Computed values

With PBE, we obtain for LaThTc₃Os (space group P3̄m1, trigonal) a formation energy of -0.08 eV/atom.
Calculations on MgPt (space group Fm3̄m, cubic) with r²SCAN+rVV10 yield a density of 10.12 g/cm³, a cohesive energy of 4.20 eV/atom and a states at Fermi level of 0.207 per eV per atom.
With r²SCAN+rVV10, we obtain for the (0001) surface of CoO2H (space group R-3m) (no spin) a surface energy of 0.87 J/m2.
Calculations on YBi₂O₄Cl (space group P4/mmm, tetragonal) with r2SCAN yield a theoretical band gap of 1.86 eV. In experiments on it, the band gap is 2.5 eV (powder, diffuse reflectance).
With r2SCAN, we obtain for BaNiAs (space group Pnma, orthorhombic) an energy above competing phases of 28 meV/atom.
Calculations on ordered Hf₀.₅Zr₀.₅O (space group P31m, trigonal) with r2SCAN yield a density of 9.90 g/cm³, an energy above competing phases of 37 meV/atom, a cohesive energy of 7.28 eV/atom and a states at Fermi level of 0.01 per eV per atom.
With r2SCAN, we obtain for Hg₂Zr₅N₄ (space group P3̄m1, trigonal) a formation energy of -1.46 eV/atom.
Calculations on H|Ge1Si2|CN at +1% strain with 11.5×10¹² electrons per cm² with our DFT code (LDA, rigid bands) yield a Stark shift of the gap of 62 meV, a gate voltage of 1.40 V and a capacitance-equivalent thickness of 1.71 nm.
Calculations on SrEuF4 (space group P4/mmm) with r2SCAN yield a density of 5.37 g/cm³, an energy above competing phases of 0 meV/atom and a cohesive energy of 5.41 eV/atom.
With r²SCAN+rVV10, we obtain for a (101) slab of CaThIr (space group Pnma, orthorhombic) a surface energy of 1.04 J/m2.
Calculations on TlYS₂ (space group R3̄m, rhombohedral) with r²SCAN+rVV10 yield a density of 5.76 g/cm³, an energy above competing phases of -38 meV/atom and a cohesive energy of 4.95 eV/atom.
With r²SCAN+rVV10, we obtain for Ra₂ZnAs₂ (space group Ibam, orthorhombic) a magnetic moment of 0.00 μB/atom.
Calculations on Ni₂RhZn₂ (space group Cmmm, orthorhombic) with r2SCAN yield a formation energy of -0.24 eV/atom.
With r2SCAN, we obtain for BaSiAs₂ (space group I4̄m2, tetragonal) a magnetic moment of 0.00 μB/atom.
Calculations on Ge: the Ge(001) surface with 1 O, 2 P and 2 H added, structure 208d7e with our DFT code (PBEsol) yield an energy from the start of -2.18 eV.
With r2SCAN, we obtain for ilmenite-type magnesium metagermanate (space group R3̄, rhombohedral) a magnetic moment of 0.00 μB/atom.
With r²SCAN+rVV10, we obtain for a (001) slab of P-copper tungsten sulfide a semilocal electron affinity of 4.38 eV and a semilocal ionisation energy of 5.84 eV.
Calculations on Al₁₈Ga₁₄In₄N₃₆ doped with beryllium with VASP (PBE+U) yield a level above the valence edge of 0.8041 eV, a barrier to hole capture of 0.00102 eV, a log10 of the hole capture coefficient of -4.87 cm³/s and a DLTS peak temperature of 326 K.
With r2SCAN, we obtain for PbTeO3 (space group P41) a formation energy of -1.22 eV/atom.
Calculations on the −2%-strained heterostructure on GaN with the barrier sequence (AlN)_10(GaN)_2, a top contact of NbC and In incorporated in channel plane 3 with our DFT code (PBE) (remark: planes in order from the GaN) yield a sheet density of 17.7 10¹²/cm², a mean barrier height of 2.13 eV, a least buckling of a nitride plane of 0.61 Å, a depth of the electron gas of 5.96 Å and a subband splitting of 1.12 eV.
Calculations on Bi₂Si₃O₉ (space group P6₃/m, hexagonal) with r2SCAN yield a formation energy of -2.45 eV/atom.
With r²SCAN+rVV10, we obtain for BaLu2Se4 (space group Pnma) a formation energy of -2.25 eV/atom.
With r²SCAN+rVV10, we obtain for BeInGaTe₄ (space group I4̄, tetragonal) a volume of 30.0 Å³/atom.
With r2SCAN, we obtain for K₂SiTe₃ (space group C2/m, monoclinic) a formation energy of -0.79 eV/atom.